Calculated properties

| Crystal | Space group | Case | Theory | Remark | Result | lab value |
|---|---|---|---|---|---|---|
| HfSiS | P4/nmm | - | DFT-r2SCAN | - | volume 16.6 Å^3/atom | volume = 16.52 Å³/atom (diffraction) |
| Ca2In2O5 | Ima2 | - | DFT-r2SCAN | - | E_form -2.38 eV atom⁻¹ | - |
| HfZrTaS6 | - | sheet, +1.5% biaxial strain in its plane | DFT-PBEsol | - | D(E) averaged from about 0.2 eV below to about 0.2 eV above EF 0.364 states/eV per atom | - |
| LiTi2Se4 | Fd-3m | - | GFN1-xTB (tight binding) | - | lowest Γ-point phonon frequency excluding acoustic modes (imaginary reported as negative) 80.93 cm-1 | - |
| AlB5Sb6 | Amm2 | - | PET-MAD-S 1.6+D3(BJ) (machine-learned potential) | - | E_form 0.84 eV atom⁻¹ | - |
| Ta6AgAl | Pm-3 | (001) plane strained biaxially by +0.75% | DFT (LDA) | - | volume 16.9 Å^3/atom | - |
| Co4HfZrSi4 | Cmmm | at 5 GPa | LAK | - | D(E) averaged from about 0.2 eV below to about 0.2 eV above EF 0.394 states/eV per atom | - |
| GaAlO3 | P2_1 | +0.75% [100] uniaxial strain | GLLB-SC | doubtful | directional harmonic mean hole mass ⟨1/mh*⟩⁻¹ 4.893 m_e | - |